First-principles data

Task: estimate the LDA result for InPS4 [I-4].
Answer: formation energy -0.46 eV per atom

Q: What does LDA give for tantalum diselenide [P6₃/mmc, #194] (at 1 gigapascals)?
A: The volume is 20.4 Å³ per atom.
As measured, TaSe2 (P63/mmc) at ambient pressure has a volume of 21.58 Å³/atom (diffraction).